{"formula": "Cu3SbSe4", "sg": "R3m", "case": "P = 1.5 GPa", "xc": "PBE+D2", "density of states N(E) averaged over approximately E_F ± 0.2 eV [states/eV per atom]": 0.570}
{"formula": "Fe4Co3Ni", "sg": "Cmmm", "case": "+0.75% uniaxial strain along [010]", "xc": "DFT-PBEsol", "net spin moment [μB/atom]": 2.15}
{"formula": "GaCaN", "sg": "P4/nmm", "case": "(001) biaxial strain, ε_∥ = +1.6%, ε_⊥ = 0", "xc": "DFT-PBE", "density of states N(E) averaged over approximately E_F ± 0.2 eV [states/eV per atom]": 0.148}
{"formula": "GaInPSb", "sg": "P3m1", "case": "-1.2% (0001) biaxial strain", "xc": "DFT-PBEsol", "remark": "without LO-TO splitting", "maximum zone-center phonon frequency (no LO-TO splitting) [1/cm]": 331}
{"formula": "SnBaS2", "sg": "R-3m", "case": "constrained to the PbSnS2 lattice", "xc": "DFT-PBEsol", "Hill-averaged shear modulus G_H [GPa]": 28.54, "Young's modulus (Voigt–Reuss–Hill average) [GPa]": 77.30, "c11 [GPa]": 124.0, "c12 [GPa]": 51.26, "c13 [GPa]": 86.27}
{"formula": "Ga6Te3SeS2", "case": "2D form", "xc": "GLLB-SC", "calculated minimum direct band gap [eV]": 2.309}
{"formula": "Cs2SiF6", "sg": "Fm-3m", "case": "at 5 GPa", "experiment": "Cs2SiF6 (Fm-3m) at ambient pressure: highest zone-centre phonon = 723 cm⁻¹ (powder, infrared absorption in Nujol mull)", "xc": "CHGNet 0.3.0 (machine-learned potential)", "remark": "without LO-TO splitting", "maximum zone-center phonon frequency (no LO-TO splitting) [1/cm]": 656}
{"formula": "H2CdGeO4", "sg": "Pm", "case": "+0.5% biaxial strain in the (001) plane", "xc": "HSE06@PBE", "calculated E_gap [eV]": 2.98}
{"formula": "Mo2WTaSe8", "sg": "P-6m2", "case": "-0.8% (0001) biaxial strain", "xc": "PBE+D3(BJ)", "density of states N(E) averaged over approximately E_F ± 0.4 eV [states/eV per atom]": 0.206, "energy relative to the unstrained structure [meV/atom]": 1.939, "direction-averaged in-plane stress σ_ip (positive for tension) [GPa]": -1.797}
{"formula": "NaCrMoS4", "sg": "P2/m", "xc": "PET-OMat-S (machine-learned potential)", "bulk modulus B_0 [GPa]": 35}
{"formula": "gold monochloride", "sg": "Fm-3m", "xc": "DFT-PBEsol", "density of states N(E) averaged over approximately E_F ± 0.2 eV [states/eV per atom]": 0.333, "mean carrier speed at the Fermi energy [10⁵ m/s]": 3.847}
{"formula": "SnGeSi2O8", "sg": "Pmmm", "xc": "MACE-MPA-0 (machine-learned potential)", "ΔH_f [eV per atom]": -2.19}
{"formula": "Hf2ZrSSe5", "sg": "P3m1", "case": "[0001] axis strained uniaxially by +0.5%", "xc": "r²SCAN+rVV10", "frequency of the lowest Γ-point optical mode (negative values denote imaginary frequencies) [1/cm]": 17.60}
{"formula": "titania", "sg": "Pnma", "experiment": "TiO2 (rutile, P42/mnm): highest zone-centre phonon = 826 cm⁻¹ (Raman-active B2g mode)", "xc": "DFT-PBEsol", "remark": "without LO-TO splitting", "maximum zone-center phonon frequency (no LO-TO splitting) [1/cm]": 1006}
{"formula": "wurtzite CdO", "sg": "P63mc", "case": "+2% biaxial strain in the (0001) plane", "xc": "DFT-PBEsol", "relative change in the (0001) interplanar spacing [%]": -4.462}
{"formula": "Al8EuCa", "sg": "Cmmm", "xc": "AM05", "net spin moment [μB/atom]": 0.69}
{"formula": "Sn2AuPd3", "sg": "P-3m1", "case": "[1-100] axis strained uniaxially by +1%", "xc": "DFT-PBEsol", "lattice parameter a [Å]": 4.573, "unit-cell edge length c [Å]": 5.689, "density [g/cm³]": 12.25, "⟨d_NN⟩ [Å]": 2.720, "d_min(Sn–first shell) [Å]": 2.658, "maximum distance from Sn to its first-shell neighbors [Å]": 3.139}
{"formula": "nevskite (bismuth monoselenide)", "sg": "P-3m1", "case": "-0.8% (0001) biaxial strain", "xc": "GFN1-xTB (tight binding)", "energy relative to the unstrained structure [meV/atom]": 0.803, "direction-averaged in-plane stress σ_ip (positive for tension) [GPa]": -0.592}
{"formula": "OsK2Cl4Br2", "sg": "Imm2", "case": "P = 1 GPa", "xc": "DFT-PBEsol", "lattice parameter a [Å]": 6.927, "lattice constant b [Å]": 9.607, "unit-cell edge length c [Å]": 6.879, "density [g/cm³]": 4.135, "⟨d_NN⟩ [Å]": 2.597, "d_min(Os–first shell) [Å]": 2.318}
{"formula": "NbS2", "case": "sheet", "xc": "LDA+SOC", "calculated E_gap [eV]": 0.00}
{"formula": "SnSi5Ge6", "sg": "P3m1", "case": "+3% biaxial strain in the (0001) plane", "xc": "DFT (r2SCAN)", "lattice parameter a [Å]": 4.091, "unit-cell edge length c [Å]": 19.61, "density [g/cm³]": 4.061, "⟨d_NN⟩ [Å]": 2.444, "d_min(Sn–first shell) [Å]": 2.577, "maximum distance from Sn to its first-shell neighbors [Å]": 2.651}
{"formula": "PtSr4O6", "sg": "R-3c", "case": "[1-100] axis strained uniaxially by +2%", "xc": "DFT-PBEsol", "remark": "doubtful", "m_h* (harmonic average over directions) [m_e]": 2.931}
{"formula": "LiBr", "sg": "I4/mmm", "xc": "DFT (LDA)", "frequency of the lowest Γ-point optical mode (negative values denote imaginary frequencies) [1/cm]": 65.47}
{"formula": "PbSnI4", "sg": "R-3m", "case": "+1.5% biaxial strain in the (0001) plane", "xc": "rev-vdW-DF2", "relative change in the (0001) interplanar spacing [%]": -1.406}